First-principles data

Q: What does Boltzmann equation in the hybrid HSE06, with Sc's mass set to 175 give for delafossite copper scandium oxide in R$\bar{3}$m (temperature: 300, mass of: Sc, mass: 175.0)?
A: The share of the lattice thermal conductivity that is tunnelling between modes at 300 K by the Boltzmann equation in HSE06, with one element's mass changed is 0.32 %, the share of the heat-carrying phonons' scattering that is by four-phonon collisions at 300 K by the Boltzmann equation in HSE06, with one element's mass changed is 9.8 %, the free path beyond which half of the heat is carried at 300 K by the Boltzmann equation in HSE06, with one element's mass changed is 207.7 nm, the lattice thermal conductivity along a at 300 K by the Boltzmann equation in HSE06, with one element's mass changed is 21.87 W/(m K), the lattice thermal conductivity along b at 300 K by the Boltzmann equation in HSE06, with one element's mass changed is 21.87 W/(m K) and the lattice thermal conductivity along c at 300 K by the Boltzmann equation in HSE06, with one element's mass changed is 37.33 W/(m K).

Task: estimate the r²SCAN+rVV10 result for BaLaThCu$_3$Bi$_3$Sb in Cc.
Answer: net magnetic moment 0.00 μB per atom

Q: What does Boltzmann equation in r²SCAN give for PbZnO2 in Pbca (temperature: 300)?
A: The mean lattice thermal conductivity at 300 K by the Boltzmann equation in r2SCAN is 0.92 W/(m K), the mean width of the phonons, as a share of their frequency, in r2SCAN at 300 K is 6.1 % and the share of the lattice thermal conductivity that is tunnelling between modes in r2SCAN at 300 K is 49 %.

Q: What does r²SCAN give for Zr$_7$Al in Fm$\bar{3}$m?
A: The shear modulus is 35 GPa and the Young's modulus is 94 GPa.

Task: estimate the r²SCAN+U result for rhombohedral MoBO3 in R-3c.
Answer: lowest optical vibration at Γ 224 cm⁻¹

Q: What does r²SCAN give for CoAlSi6 in R-3?
A: The bulk modulus is 125 GPa.

Task: estimate the HSE result for LiCu5Al6Si11P20Se4 in P1.
Answer: formation energy -0.44 eV per atom

Task: estimate the r²SCAN+rVV10 result for the (0001) surface of Ba4PdAs2 in R-3m.
Answer: work function 2.60 eV

Task: estimate the HSE result for gallium mononitride in P4$_2$/mnm.
Answer: formation energy -0.51 eV per atom
In experiments on GaN (P63mc), the formation enthalpy is -0.67 eV per atom (a quantity whose measured values have been debated).

Q: What does r²SCAN give for Al2SnO5 in P2/m?
A: The density is 4.54 g/cm³, the energy above competing phases is 196 meV/atom and the cohesive energy is 5.64 eV/atom.

Q: What does r²SCAN+rVV10 give for GaSn$_2$Br$_5$ in I4/mcm?
A: The density is 4.99 g/cm³, the energy above competing phases is 45 meV/atom and the cohesive energy is 2.91 eV/atom.

Task: estimate the Boltzmann equation in r²SCAN+rVV10 result for ordered Hg$_{0.5}$Zn$_{0.5}$Te in Ibam.
Answer: share of the lattice thermal conductivity that is tunnelling between modes at 300 K by the Boltzmann equation in r2SCAN 4.00 %, ratio of the best direction's lattice thermal conductivity to the worst's at 300 K by the Boltzmann equation in r2SCAN 2.77, lattice thermal conductivity in its worst direction at 300 K by the Boltzmann equation in r2SCAN 0.59 W/(m K), mean width of the phonons, as a share of their frequency, at 300 K by the Boltzmann equation in r2SCAN 2.60 % and mean lattice thermal conductivity in r2SCAN with dispersion forces at 300 K 1.27 W/(m K)

Task: estimate the r²SCAN result for MgGa2N2 in R-3m (temperature: 300).
Answer: lattice thermal conductivity in its best direction at 300 K by the Boltzmann equation in r2SCAN 23.06 W/(m K), mean lattice thermal conductivity with one isotope of each element at 300 K by the Boltzmann equation in r2SCAN 23.94 W/(m K), share of the heat-carrying phonons' scattering that is by four-phonon collisions at 300 K by the Boltzmann equation in r2SCAN 3.7 %, free path beyond which half of the heat is carried at 300 K by the Boltzmann equation in r2SCAN 50.7 nm, lattice thermal conductivity along a at 300 K by the Boltzmann equation in r2SCAN 23.00 W/(m K) and lattice thermal conductivity along b at 300 K by the Boltzmann equation in r2SCAN 23.00 W/(m K)

Q: What does r²SCAN give for Na$_7$CN$_2$ in P4/mmm?
A: The root-mean-square Fermi velocity is 7.69 10⁵ m/s, the plasma frequency along a is 4.65 eV, the plasma frequency along b is 4.65 eV, the plasma frequency along c is 1.15 eV and the ratio of the middle to the lowest plasma frequency is 4.0.

Q: What does r²SCAN give for Ni$_4$Zn$_3$Al in Im$\bar{3}$m?
A: The density is 8.18 g/cm³, the energy above competing phases is 17 meV/atom, the cohesive energy is 3.67 eV/atom and the states at Fermi level is 0.57 per eV per atom.

Q: What does r²SCAN, from the Fermi surface give for MnFeNi$_6$ in Fm$\bar{3}$m?
A: The mean plasma frequency is 5.98 eV.

Task: estimate the r²SCAN+rVV10 result for LiNb3SbBr3Cl4 in P3m1.
Answer: calculated band gap 0.46 eV

Task: estimate the r²SCAN+U result for LiTl2MoF6 in Fm-3m.
Answer: density 7.11 g/cm³ and energy above competing phases -14 meV/atom

Q: What does r²SCAN's bands fitted to HSE06's (with spin-orbit coupling) give for Hg$_2$BeTe$_3$ in Cc (temperature: 900, bands: hse06, carriers: electrons, doping: 19)?
A: The band gap of the bands used, in HSE06 with spin-orbit coupling is 0.89 eV.

Q: What does r²SCAN+rVV10, from the optical spectrum give for AgTe$_3$ in R$\bar{3}$m (wavelength: 633, thickness: 10)?
A: The plasma energy of the free electrons is 6.70 eV.

Q: What does r²SCAN give for the (110) surface of rock-salt GeSe in Fm-3m (remark: perhaps lowered by a distortion)?
A: The surface energy is 0.20 J/m².

Q: What does Boltzmann transport with scattering in proportion to the density of states (r²SCAN's bands fitted to HSE06's, with spin-orbit coupling) give for NaTlO$_2$ in R$\bar{3}$m (temperature: 600, bands: hse06, doping: 21)?
A: The Seebeck coefficient with 10²¹ holes per cm³ at 600 K, with scattering in proportion to the density of states is 144 μV/K.

Q: What does DD-r²SCANH with spin-orbit coupling give for CaAlAsO$_4$ in Ccc2?
A: The calculated band gap is 6.03 eV.

Q: What does r²SCAN give for V$_5$MoN$_6$ in P$\bar{6}$2m?
A: The shear modulus is 281 GPa and the Young's modulus is 668 GPa.

Q: What does r²SCAN+rVV10 give for InPb$_2$Bi (112) in P4/mmm?
A: The surface energy is 0.48 J/m².

Q: What does r²SCAN+rVV10 give for zinc diselenite in Pbcn?
A: The volume is 13.2 Å³ per atom.

Task: estimate the HSEsol result for Mg$_3$Te$_2$Se$_2$ in P2$_1$/c.
Answer: electronic permittivity 5.71, lowest optical vibration at Γ 53 cm⁻¹ and highest vibration at Γ, with the longitudinal shift 339 cm⁻¹

Q: What does r²SCAN+rVV10 give for ordered Cs$_2$Hg$_{0.5}$Cd$_{0.5}$Sn (011) in Pmma?
A: The surface energy is 0.31 J/m².

Task: estimate the a learned potential, harmonic, on a structure that the potential relaxed and DFT didn't result for stannous selenide in P2$_1$3.
Answer: lowest optical phonon at Γ (negative if imaginary) by a learned potential -30 cm⁻¹, highest phonon at Γ without the LO shift by a learned potential -30 cm⁻¹, lowest phonon among the waves that double the cell (negative if imaginary) by a learned potential 34 cm⁻¹, most imaginary phonon (negative, or 0 if there is none) by a learned potential -30 cm⁻¹ and top of the phonon spectrum by a learned potential 168 cm⁻¹

Q: What does r²SCAN+rVV10 give for indium monoarsenide in P4$_2$/mnm?
A: The volume is 29.6 Å³ per atom.
In experiments on InAs (F-43m), the volume is 27.79 Å³/atom (diffraction).

Q: What does r²SCAN give for Cu4Zn in I4/m?
A: The bulk modulus is 152 GPa.

Task: estimate the r²SCAN result for the (111) surface of Sr3IrO6 in P21/c.
Answer: surface energy 1.09 J/m²